{"compound": "Cu2CoO4 (copper cobalt oxide)", "space_group": "Fd-3m", "method": "r²SCAN+U", "ρ [g/cm³]": 5.91, "energy above the convex hull of competing phases [meV atom⁻¹]": 19, "total DOS at the Fermi energy [per eV per atom]": 0.06}
{"compound": "Ba2V3RuAs4 (barium vanadium ruthenium arsenide)", "space_group": "C2/m", "method": "r2SCAN", "heat of formation [eV atom⁻¹]": -0.83}
{"compound": "β-antimony tetroxide", "space_group": "C2/c", "measured": "SbO2 (cervantite, Pna21): density 6.59 g/cm³; SbO2 (phase not stated): cohesive energy 4.1853 eV per atom (0 K)", "method": "r2SCAN", "ρ [g/cm³]": 6.61, "energy above the convex hull of competing phases [meV atom⁻¹]": -85, "cohesive energy per atom [eV atom⁻¹]": 4.24}
{"compound": "Cr3O8", "space_group": "Pnnm", "method": "r²SCAN+U", "largest local moment [μB]": 1.67, "magnetization [T]": 0.15, "energy of the lowest non-ferromagnetic order relative to the ferromagnetic state [meV per magnetic atom]": 6}
{"compound": "fluorite-type manganese(II) fluoride", "system": "start: HSE06", "method": "spin-polarised G0W0@HSE06 (with PBE+U's spin-orbit coupling added)", "fundamental gap from one-shot GW on top of HSE06 including spin–orbit effects [eV]": 7.51, "CBM spin splitting (G0W0+SOC, HSE06 starting point) [eV]": 0.00, "E(lowest empty d) − E_CBM (G₀W₀/HSE06 + SOC) [eV]": 2.72}
{"compound": "CsPo", "space_group": "P-62m", "method": "r²SCAN+rVV10", "atomic volume [A^3/atom]": 55.5}
{"compound": "Ba7Mn16P16 (barium manganese phosphide)", "space_group": "P4/mmm", "method": "r2SCAN", "heat of formation [eV atom⁻¹]": -0.97}
{"compound": "YCo3Si2 (yttrium cobalt silicide)", "space_group": "Imma", "system": "without spin polarization", "method": "r2SCAN", "ρ [g/cm³]": 6.70, "cohesive energy per atom [eV atom⁻¹]": 5.21, "total DOS at the Fermi energy [per eV per atom]": 0.28}
{"compound": "Co4AlP3 (cobalt aluminum phosphide)", "space_group": "Pc", "method": "r2SCAN", "heat of formation [eV atom⁻¹]": -0.50}
{"compound": "BiSb(BO3)2", "space_group": "P1", "method": "r2SCAN", "heat of formation [eV atom⁻¹]": -1.95}
{"compound": "calcite-type iron borate", "measured": "ordered moment 4.7 μB (for Fe, 77 K), saturation magnetisation 0.0115 T (300 K)", "method": "r2SCAN", "largest local moment [μB]": 3.94, "magnetization [T]": 0.00, "energy of the lowest non-ferromagnetic order relative to the ferromagnetic state [meV per magnetic atom]": -165}
{"compound": "ReB (rhenium boride)", "space_group": "P-6m2", "method": "r2SCAN", "ρ [g/cm³]": 15.47, "cohesive energy per atom [eV atom⁻¹]": 7.18, "total DOS at the Fermi energy [per eV per atom]": 0.263}
{"compound": "SiB2O5", "space_group": "Fdd2", "system": "without spin polarization", "method": "PBE", "ρ [g/cm³]": 1.08, "cohesive energy per atom [eV atom⁻¹]": 6.58}
{"compound": "Rb2NaTlF6 (rubidium sodium thallium fluoride)", "space_group": "Fm-3m", "method": "HSE06", "calculated smallest valence-to-conduction band separation at the same k-point [eV]": 5.70, "ρ [g/cm³]": 4.87, "energy above the convex hull of competing phases [meV atom⁻¹]": -25}
{"compound": "RbSmO2", "space_group": "R-3m", "method": "HSE06", "remark": "4f levels left out", "calculated band-gap energy [eV]": 4.94}
{"compound": "Cs2Cu3SnF12 (cesium copper tin fluoride)", "space_group": "R-3m", "method": "r²SCAN+rVV10", "remark": "the magnetic order is undecided", "magnetic moment per atom [μB/atom]": 0.06}
{"compound": "La3MnGaSe7 (lanthanum manganese gallium selenide)", "space_group": "P63", "method": "r2SCAN", "heat of formation [eV atom⁻¹]": -1.80}
{"compound": "LiNi2F5", "space_group": "I41/amd", "method": "r²SCAN+U", "atomic volume [A^3/atom]": 12.5}
{"compound": "intermetallic ZrNbRu2", "space_group": "Fm-3m", "system": "(1 1 0) face", "method": "r2SCAN", "surface energy per unit area [J m-2]": 1.92}
{"compound": "Ba3Ag2Zn2Sb4 (barium silver zinc antimonide)", "space_group": "P-3m1", "method": "r²SCAN+rVV10", "magnetic moment per atom [μB/atom]": 0.00}
{"compound": "Ca3O(CN2)2", "space_group": "P-3m1", "method": "r2SCAN", "ρ [g/cm³]": 2.54, "energy above the convex hull of competing phases [meV atom⁻¹]": 20, "cohesive energy per atom [eV atom⁻¹]": 5.79}
{"compound": "Dy2CoCrO6 (dysprosium cobalt chromium oxide)", "space_group": "P21/c", "method": "r2SCAN", "remark": "4f moments left out", "magnetic moment per atom [μB/atom]": 0.00}
{"compound": "Pd2RhSe6 (palladium rhodium selenide)", "space_group": "R-3", "method": "r2SCAN", "atomic volume [A^3/atom]": 20.4}
{"compound": "cobalt monophosphide (CoP)", "space_group": "Pnma", "method": "r2SCAN", "largest local moment [μB]": 0.31, "magnetization [T]": 0.15, "abs((N_↑ − N_↓)/(N_↑ + N_↓)) at E_F [%]": 53, "energy of the lowest non-ferromagnetic order relative to the ferromagnetic state [meV per magnetic atom]": 7}
{"compound": "Cs2WI6 (cesium tungsten iodide)", "space_group": "I4/mmm", "method": "r²SCAN+rVV10", "ρ [g/cm³]": 5.39, "energy above the convex hull of competing phases [meV atom⁻¹]": -9, "cohesive energy per atom [eV atom⁻¹]": 2.98}
{"compound": "Ca2VO4 (calcium vanadium oxide)", "space_group": "Cmce", "system": "j: 0.32, double counting: following, kelvin: 600", "method": "PBEsol+DMFT at 600 K with J = 0.32 eV", "magnetic-ion PDOS normalized to the total DOS at the poorer DMFT gap edge (0 when the gap is absent or determined by a wide band) [%]": 0.0}
{"compound": "thorium nitride chloride (ThNCl)", "space_group": "P4/nmm", "measured": "band gap 3.79 eV (UV-vis diffuse reflectance)", "method": "DD-r²SCANH with spin-orbit coupling", "calculated band-gap energy [eV]": 4.17}
{"compound": "Ir3PtSi4", "space_group": "Pm", "method": "r2SCAN", "ρ [g/cm³]": 12.72, "energy above the convex hull of competing phases [meV atom⁻¹]": -38, "cohesive energy per atom [eV atom⁻¹]": 6.48, "total DOS at the Fermi energy [per eV per atom]": 0.20}
{"compound": "Y2W3Si4 (yttrium tungsten silicide)", "space_group": "P21/c", "method": "PBE", "magnetic moment per atom [μB/atom]": 0.00}
{"compound": "cubic lithium bismuthide", "method": "r²SCAN+rVV10", "atomic volume [A^3/atom]": 18.6}
{"compound": "Li7N2F", "space_group": "Cmmm", "method": "r2SCAN", "magnetic moment per atom [μB/atom]": 0.00}
{"compound": "Ba2Ca2P2Te", "space_group": "R-3m", "method": "r²SCAN+rVV10", "heat of formation [eV atom⁻¹]": -1.57}